First-principles data

When WSSe (P-6m2) (-3% biaxial strain in the (0001) plane, other dimensions held) is calculated with SCAN, the hole mass (harmonic mean over directions) is 0.611 m_e. We ran DFT-LDA on MnIr<sub>2</sub>Au (Pmm2) (remark: not the ground state) and found that its calculated band gap is 0.0 eV. We ran GGA-PBE on Cs<sub>2</sub>SnPbCl<sub>3</sub>Br<sub>3</sub> (Pm) and found that its lattice constant a is 7.979 Å, its lattice constant b is 6.039 Å, its lattice constant c is 7.992 Å, its density is 4.045 g/cm³, its mean distance to the nearest neighbour is 3.034 Å and its β of the conventional cell is 91.57 °. When NaTlO (P6<sub>3</sub>mc) is calculated with r2SCAN meta-GGA, the volume is 20 Å³ per atom. When TiTaCo6 (P4/mmm) (+3.6% uniaxial strain along [100]) is calculated with SevenNet-l3i5 (machine-learned potential), the volume is 12 Å³ per atom. When ZrGa<sub>3</sub> (I4/mmm) is calculated with GGA-PBE, the density is 7.090 g/cm³, the mean distance to the nearest neighbour is 2.770 Å, the lattice constant a is 3.918 Å, the lattice constant c is 9.166 Å and the mean distance from the Zr site to its 12 nearest neighbours is 2.933 Å. As measured, it has a = 3.971, c = 8.729 Å (diffraction). We ran GGA-PBEsol on TiTaRuCo (P4mm) (remark: doubtful: it includes the strain energy of another functional's geometry) and found that its formation energy is -0.4 eV per atom. When ordered ZnTe<sub>0.5</sub>Se<sub>0.5</sub> (P3m1) is calculated with DFT-LDA, the hole mass (harmonic mean over directions) is 0.182 m_e.